With hybrid DFT (HSE06), we obtain for AlB2-type calcium disilicide (space group No. 191) (under an applied pressure of 5 GPa) a lowest optical phonon at the zone centre (negative if imaginary) of -42.43 cm⁻¹.
With DFT (PBEsol), we obtain for trigonal Zn6SSe4Te (space group No. 156) a lowest optical phonon at the zone centre (negative if imaginary) of 30.15 cm⁻¹, a mean lattice thermal conductivity at 300 K of 9.492 W/(m K), a lattice thermal conductivity across the c axis at 300 K of 10.51 W/(m K) and a mean lattice thermal conductivity at 300 K with a single isotope of each element of 9.857 W/(m K).
With DFT (PBEsol), we obtain for rhombohedral LiH3N3C3O3Cl (space group No. 160) a lowest optical phonon at the zone centre (negative if imaginary) of 48.52 cm⁻¹, a mean electronic relative permittivity of 2.594, a long-wavelength refractive index (mean over directions) of 1.611 and a birefringence (extraordinary less ordinary index) of -0.297.
With SevenNet-l3i5 (machine-learned potential), we obtain for cubic HfRu4Pt (space group No. 216) a lowest optical phonon at the zone centre (negative if imaginary) of -58.10 cm⁻¹.
Calculations on SrCu5 (space group F-43m) (on the lattice of SrAu5) with DFT (r2SCAN) yield a lowest optical phonon at the zone centre (negative if imaginary) of -66.29 cm⁻¹.
Calculations on rutile-type silicon(IV) oxide (-2% strain applied along the [100] axis) with DFT (PBEsol) yield a lowest optical phonon at the zone centre (negative if imaginary) of 220.8 cm⁻¹, a mean lattice thermal conductivity at 300 K of 88.45 W/(m K), a lattice thermal conductivity across the c axis at 300 K of 71.13 W/(m K), a lattice thermal conductivity along the c axis at 300 K of 123.1 W/(m K) and a mean lattice thermal conductivity at 300 K with a single isotope of each element of 90.54 W/(m K). Measurements on unstrained SiO2 (P42/mnm) find a thermal conductivity of 80 W/(m K) (single crystal, 295 K, time-domain thermoreflectance).
With DFT (PBEsol), we obtain for tetragonal Ag2BaSrSb2 (space group No. 115) a lowest optical phonon at the zone centre (negative if imaginary) of -28.17 cm⁻¹.
Calculations on In5NP2As2 (space group R3m) (at 4 GPa) with GAM yield a lowest optical phonon at the zone centre (negative if imaginary) of 34.42 cm⁻¹.
With DFT (PBEsol), we obtain for rhombohedral Al2B3N5 (space group No. 160) (under an applied pressure of 10 GPa) a lowest optical phonon at the zone centre (negative if imaginary) of 128.1 cm⁻¹, a mean lattice thermal conductivity at 300 K of 112.6 W/(m K), a lattice thermal conductivity across the c axis at 300 K of 143.0 W/(m K) and a mean lattice thermal conductivity at 300 K with a single isotope of each element of 118.8 W/(m K).
Calculations on orthorhombic GaAl2B2N5 (space group No. 44) (under an applied pressure of 4 GPa) with DFT (PBEsol) yield a lowest optical phonon at the zone centre (negative if imaginary) of 180.2 cm⁻¹, a mean lattice thermal conductivity at 300 K of 63.85 W/(m K) and a mean lattice thermal conductivity at 300 K with a single isotope of each element of 66.78 W/(m K).
Calculations on orthorhombic Fe5Ga (space group No. 65) with DFT (r2SCAN) yield a lowest optical phonon at the zone centre (negative if imaginary) of 106.8 cm⁻¹.
With hybrid DFT (HSE06), we obtain for zinc orthosilicate phase III (sheared by +3% between the [001] and [010] axes) a lowest optical phonon at the zone centre (negative if imaginary) of 70.17 cm⁻¹.
With DFT (r2SCAN), we obtain for hexagonal Nb4B2SnSe (space group No. 187) a lowest optical phonon at the zone centre (negative if imaginary) of 90.29 cm⁻¹.
Calculations on Ti2N (space group P63/mmc) with DFT (PBEsol) yield a lowest optical phonon at the zone centre (negative if imaginary) of -34.25 cm⁻¹.
Calculations on tetragonal CaMg2H6 (space group No. 123) (keeping the SrMg2H6 lattice) with AM05+SOC yield a lowest optical phonon at the zone centre (negative if imaginary) of 112.2 cm⁻¹.
With r²SCAN+D3(BJ), we obtain for Y2H2SeS3 (space group Pm) (-0.75% uniaxial strain along [010]) a lowest optical phonon at the zone centre (negative if imaginary) of 62.73 cm⁻¹.